DFT results

* BaZn2P2 in I4/mmm, (100) surface, 4.0 Å film: AM05 valence band maximum below the vacuum level 3.31 eV [lab value: BaZn2P2 (I4/mmm): ionisation energy 4.9 eV (powder, photoelectron yield spectroscopy)]
* MgZnSnO4 in Imma: GGA-PBEsol mean atomic volume 11.4 Å³/atom
* Hf₄TiSnSiGeO₁₆ in Pmmm: GGA-PBE mean atomic volume 11.6 Å³/atom
* Ni₄Mn₃Al in Im3̄m: GGA-PBEsol mean atomic volume 11.8 Å³/atom
* rock-salt PbSe in Fm-3m: r2SCAN+SOC mean atomic volume 29.3 Å³/atom [lab value: volume 28.45 Å³/atom (120 K, diffraction)]
* Sc₃InGa₂Al₂O₁₂ in R3: GGA-PBE heat of formation -2.68 eV atom⁻¹
* zinc germanium nitride in R3m: r2SCAN+rVV10 heat of formation -0.19 eV atom⁻¹
* Ga₃P₂Sb(010) slab in Imm2, film 12.2 angstroms in thickness: MACE-MPA-0+D3(BJ) (machine-learned potential) E_surf 1.00 J/m^2
* PtPdSi2 in Pmc21: rev-vdW-DF2 (remark: doubtful: it includes the strain energy of another functional's geometry) heat of formation -0.56 eV atom⁻¹
* Si₂GeC in P4̄m2: r²SCAN (remark: doubtful: it includes the strain energy of another functional's geometry) alloy formation enthalpy from the F4̄3m parent compounds SiGe and SiC 458.9 meV per atom
* ordered Ta₀.₂Nb₀.₈N in P6̄m2, neutral tantalum monovacancy, 40 atoms/cell: GGA-PBEsol mean outward displacement of first-shell atoms from the defect site 0.078 angstrom, maximum change in position of a host atom 0.154 angstrom
* TaWS₄ in P6̄m2, tantalum-site indium, on 1 of 4 sublattice sites: PET-OMat-S (machine-learned potential) (remark: doubtful: it includes the strain energy of another functional's geometry) ΔE_sub 4.00 eV
* YCu₂Ge₂(100) slab in I4/mmm, film 8.0 angstroms in thickness: GGA-PBEsol E_surf 1.60 J/m^2
* protactinium dicarbide(001) slab in I4/mmm, film 6.1 angstroms in thickness: DFT-LDA (remark: doubtful: it includes the strain energy of another functional's geometry) E_surf 1.98 J/m^2
* ordered Mg₀.₂₅Zn₀.₇₅O(010) slab in Amm2, film 11.9 angstroms in thickness: PBE+D3(BJ) (remark: doubtful: it includes the strain energy of another functional's geometry) E_surf 2.84 J/m^2
* lead, (001) slab, ~7 Å thick, outermost Pb replaced by Sb: revPBE average DOS within approximately ±0.2 eV of the Fermi level 0.711 states/eV per atom
* NiPt in P-6m2, (11-20) surface, 9.4 Å film: GGA-PBEsol net spin moment 0.53 μB per atom
* stishovite (SiO2) in P42/mnm, (001) surface, 5.4 Å film: HSE06@PBE valence band maximum below the vacuum level 9.35 eV [lab value: SiO2 (amorphous): ionisation energy 9.4 eV]
* Sr₂HfZrO₆ in P2₁/c: GGA-PBE (remark: doubtful) harmonic mean of the directional hole effective masses 4.937 mₑ
* BiSbSe2Te in R3m, sheet, 3 layers: PBE+D3(BJ) electron affinity (EA) 4.76 eV
* L21 Ni₂MgSn: SevenNet-0 (machine-learned potential) mean atomic volume 14.6 Å³/atom [lab value: volume 14.17 Å³/atom (diffraction)]
* ordered GeTe₀.₂₅Se₀.₇₅, two-dimensional (2D) nanosheet: GGA-PBEsol (remark: doubtful) electron affinity (EA) 3.41 eV
* Zr2As3PS12 in Pm: GGA-PBEsol (remark: doubtful: it includes the strain energy of another functional's geometry) alloy formation enthalpy from the P42/m parent compounds ZrP₂S₆ and ZrAs₂S₆ 1.319 meV per atom
* HfZrSi₂O₈ in Pm: r2SCAN+D3(BJ) computed E_gap 4.82 eV
* ScGaZnO4 in R3m, Pb substituting for Sc, 1 in 4: DFT-LDA (remark: doubtful) net spin magnetisation per cell 0.123 Bohr magnetons, maximum spin magnetic moment on a single atom 0.030 Bohr magnetons
* TiCu₂Al(110) slab in P4mm, film 10.3 angstroms in thickness: GGA-PBE workfunction 4.23 eV
* BiSi₂NbO₈(100) slab in I4̄m2, film 6.8 angstroms in thickness: r²SCAN electron affinity (EA) 4.40 eV
* pyrite iron diselenide(001) slab, film 5.7 angstroms in thickness: r²SCAN (remark: doubtful: it includes the strain energy of another functional's geometry) E_surf 0.93 J/m^2
* Pt4SiGe3 in Pm, neutral Pt vacancy (site 3 of 4), 32-atom cell: GGA-PBE average DOS within approximately ±0.4 eV of the Fermi level 0.279 states/eV per atom
* K₂TaNbO₆ in P4/mmm, neutral interstitial hydrogen, 30 atoms/cell: GGA-PBEsol (remark: doubtful: the moment doesn't fit the electron count, so bands are partly filled on this k-mesh) net spin magnetisation per cell 0.537 Bohr magnetons, maximum spin magnetic moment on a single atom 0.195 Bohr magnetons
* La₄ScIn₃O₁₂ in P1̄: MACE-MPA-0+D3(BJ) (machine-learned potential) K_0 153 GPa
* SrCaBr2Cl2 in R3m: MACE-MPA-0 (machine-learned potential) heat of formation -2.37 eV atom⁻¹